Simulation summary

## Au3CaB [P4mm, tetragonal]
HSE06 results
remark: without LO-TO splitting
highest optical phonon frequency at Γ: 481 cm^-1

## InPd [Pm-3m, cubic], biaxially strained by +1% in the (111) plane
PET-MAD-S 1.6 (machine-learned potential) results
remark: without LO-TO splitting
highest optical phonon frequency at Γ: 139 cm^-1

## NbRbSe3 [Cmc21, orthorhombic]
PET-OMat-S (machine-learned potential) results
remark: without LO-TO splitting
highest optical phonon frequency at Γ: 322 cm^-1

## ordered In0.2Al0.8As0.2Sb0.8 [R3m, rhombohedral], +1.5% [11-20] uniaxial strain, lateral dimensions fixed
r²SCAN results
remark: without LO-TO splitting
highest optical phonon frequency at Γ: 350 cm^-1

## ordered Cd0.4Zn0.6S0.4Se0.6 [R3m, rhombohedral], (11-20)-plane biaxial strain: +2%, cell clamped out of plane
Stillinger-Weber (force field) results
remark: without LO-TO splitting
highest optical phonon frequency at Γ: 413 cm^-1

## Mg3Cu2In [P4/mmm]
PBEsol results
remark: without LO-TO splitting
highest optical phonon frequency at Γ: 268 cm^-1

## Mg3BN3 [P4/mmm]
PBEsol results
remark: without LO-TO splitting
highest optical phonon frequency at Γ: 1744 cm^-1

## Rb5AuO2Te [P4/mmm], on the lattice of Rb5AgO2Te
HSE06 results
remark: without LO-TO splitting
highest optical phonon frequency at Γ: 577 cm^-1

## GaInSe2Te [Cm, monoclinic], biaxially strained by -0.75% in the (001) plane
r2SCAN+D3(BJ) results
remark: without LO-TO splitting
highest optical phonon frequency at Γ: 301 cm^-1

## Al2Ca2Se5 [P-3m1, trigonal]
optB88-vdW results
remark: without LO-TO splitting
highest optical phonon frequency at Γ: 455 cm^-1

## FeCr3W2 [Amm2, orthorhombic]
PBEsol results
remark: without LO-TO splitting
highest optical phonon frequency at Γ: 307 cm^-1

## CuIn2AsSe2 [I-4m2]
PET-OMat-S+D3(BJ) (machine-learned potential) results
remark: without LO-TO splitting
highest optical phonon frequency at Γ: 220 cm^-1

## Cu3HgPd2 [P4/mmm, tetragonal]
PBEsol results
remark: without LO-TO splitting
highest optical phonon frequency at Γ: 215 cm^-1

## ordered Ge0.25Si0.75 [P-4m2, tetragonal], external pressure of 2 GPa
PBEsol results
remark: without LO-TO splitting
highest optical phonon frequency at Γ: 499 cm^-1
measured: Ge0.25Si0.75 (diamond-type random alloy, Fd-3m): highest zone-centre phonon = 502 cm⁻¹ (film, 300 K, Raman scattering)

## RuNiLaSi2 [I-4m2, tetragonal]
r²SCAN results
remark: without LO-TO splitting
highest optical phonon frequency at Γ: 390 cm^-1

## Mo9W2Nb [Immm, orthorhombic], (010)-plane biaxial strain: +1.5%, cell clamped out of plane
PET-OMat-S (machine-learned potential) results
remark: without LO-TO splitting
highest optical phonon frequency at Γ: 242 cm^-1

## Si3C [C2/m, monoclinic], biaxially strained by -0.75% in the (001) plane
Tersoff (force field) results
remark: without LO-TO splitting
highest optical phonon frequency at Γ: 1180 cm^-1

## InGa2AlN2P2 [Pm]
r²SCAN results
remark: without LO-TO splitting
highest optical phonon frequency at Γ: 526 cm^-1

## MgO [Fm-3m]
LDA results
remark: without LO-TO splitting
highest optical phonon frequency at Γ: 416 cm^-1
measured: highest zone-centre phonon = 396 cm⁻¹ (rocksalt, single crystal, 300 K, infrared spectroscopic ellipsometry)

## ScAlN2 [P3m1]
r²SCAN results
remark: without LO-TO splitting
highest optical phonon frequency at Γ: 774 cm^-1

## Pt2CsFr3H4 [Amm2, orthorhombic], biaxially strained by +3% in the (100) plane
r²SCAN results
remark: without LO-TO splitting
highest optical phonon frequency at Γ: 1957 cm^-1

## V2Nb2CN3 [Pm, monoclinic]
PBEsol results
remark: without LO-TO splitting
highest optical phonon frequency at Γ: 725 cm^-1

## ZrNi3B [Pm-3m]
PBEsol results
remark: without LO-TO splitting
highest optical phonon frequency at Γ: 643 cm^-1

## TlLiGeF6 [P312, trigonal]
LC-ωPBE results
remark: without LO-TO splitting
highest optical phonon frequency at Γ: 625 cm^-1

## Ta3C2 [R-3c]
PET-OMAD-S (machine-learned potential) results
remark: without LO-TO splitting
highest optical phonon frequency at Γ: 743 cm^-1

## Tl2MgSiS4 [I-42m, tetragonal]
PET-OMat-S (machine-learned potential) results
remark: without LO-TO splitting
highest optical phonon frequency at Γ: 490 cm^-1

## AgIr7 [P4/mmm], -0.5% biaxial strain in the (110) plane
r²SCAN results
remark: without LO-TO splitting
highest optical phonon frequency at Γ: 206 cm^-1

## In2GeS [R-3m, rhombohedral]
r²SCAN results
remark: without LO-TO splitting
highest optical phonon frequency at Γ: 175 cm^-1

## MgSnZn2O4 [Pmm2]
vdW-DF2 results
remark: without LO-TO splitting
highest optical phonon frequency at Γ: 544 cm^-1

## SnKH [Ama2, orthorhombic], biaxially strained by -2% in the (001) plane
HSE06 results
remark: without LO-TO splitting
highest optical phonon frequency at Γ: 1550 cm^-1

## ZnHfN2 [I-42d]
PET-OMat-S (machine-learned potential) results
remark: without LO-TO splitting
highest optical phonon frequency at Γ: 733 cm^-1

## Al2InP3 [Pmn21, orthorhombic]
PET-OMAD-S (machine-learned potential) results
remark: without LO-TO splitting
highest optical phonon frequency at Γ: 441 cm^-1